In2TeS (Cm, monoclinic)
functional: PBE
atomic volume: 30.5 Å³/atom

Zr3HfO8 (P-4m2, tetragonal), (110) biaxial strain, ε = +1.5%
functional: PBEsol
atomic volume: 11.3 Å³/atom

Mo5B6 (Cmmm), +3% biaxial strain in the (001) plane
functional: PBEsol
atomic volume: 10.1 Å³/atom

LiAg3O2 (Ibam), +0.75% biaxial strain in the (001) plane
functional: PET-OMAD-S (machine-learned potential)
atomic volume: 13.8 Å³/atom
lab value: unstrained LiAg3O2 (Ibam): volume = 14.10 Å³/atom (diffraction)

CoNiB (Ima2, orthorhombic)
functional: PET-OMat-S (machine-learned potential)
atomic volume: 8.7 Å³/atom

B20 PtAl
functional: PBE
atomic volume: 14.8 Å³/atom

In3GaAl2N6 (P3m1), -0.75% uniaxial strain along [1-100]
functional: PET-MAD-S 1.6+D3(BJ) (machine-learned potential)
atomic volume: 12.9 Å³/atom

HgZnS2 (P63mc)
functional: Stillinger-Weber (force field)
atomic volume: 22.3 Å³/atom